ScAlP2 [P3m1], at 1 GPa / PBE (remark: without LO-TO splitting) / ω_max(Γ): 387 cm^-1
RuCo2Si6 [P-3m1, trigonal], +2% (11-20) biaxial strain / LDA (remark: doubtful) / total energy per atom referenced to zero strain: 9.069 meV atom⁻¹
WMoO6 [P4/mmm] / PBEsol (remark: doubtful) / electronic DOS in a window of about ±0.2 eV centered on the Fermi energy: 0.101 states/eV per atom
cubic CsPbBr3 [Pm-3m, cubic] / r²SCAN / directionally averaged hole effective mass (harmonic mean): 0.178 m₀ [measured: CsPbBr3 (Pnma): hole mass 0.24 m_e (single crystal, angle-resolved photoelectron spectroscopy)]
Hf2ZrNbO8 [Pmm2], +0.8% biaxial strain in the (001) plane / LDA (remark: doubtful) / electronic DOS in a window of about ±0.4 eV centered on the Fermi energy: 0.303 states/eV per atom
B4 MgS / PBEsol / bulk modulus K: 58 GPa [measured: MgS (Fm-3m): bulk modulus 78.9 GPa (powder, high-pressure equation of state)]
face-centered cubic Rh, under 2.5 GPa pressure / PBE / electronic DOS in a window of about ±0.2 eV centered on the Fermi energy: 1.348 states/eV per atom / Fermi-surface average of vF: 5.929 10⁵ m/s
TiCo2Al [P4/mmm, tetragonal], +3% (110) biaxial strain / PBE / Fermi-surface average of vF: 2.793 10⁵ m/s / spin polarization ratio near the Fermi energy: 50.83 % / total energy per atom referenced to zero strain: 19.48 meV atom⁻¹
AlPO4 [I-4, tetragonal] / PBE / average high-frequency dielectric constant: 2.148 / long-wavelength refractive index n∞ averaged over polarisation directions: 1.466 / double refraction (ne − no): 0.000 [measured: AlPO4 (P3221): electronic permittivity 2.35 (along c, optical value quoted from Weber's handbook); AlPO4 (berlinite, hexagonal, P3121): refractive index 1.529 (at 589 nm)]
Mg3ZnS2Se2 [P3m1, trigonal] / PBEsol / average volume per atom: 23.4 A^3/atom
W2MoSi6 [C222, orthorhombic], +1% (010) biaxial strain, out-of-plane dimension fixed / PBEsol / avg. NN distance rNN: 2.580 Å / d_min(Mo–first shell): 2.588 Å / distance from Mo to its farthest first-shell neighbor: 2.670 Å
α-quartz SiO2 [P3221] / r²SCAN (remark: doubtful: it includes the strain energy of another functional's geometry) / energy relative to the P212121 phase: -6.96 meV atom⁻¹